Simulation summary

Task: estimate the LDA result for Pd (at 10 GPa).
Answer: average volume per atom 14 Å³ per atom
In the lab, Pd (Fm-3m) at ambient pressure shows a volume of 14.75 Å³/atom (diffraction).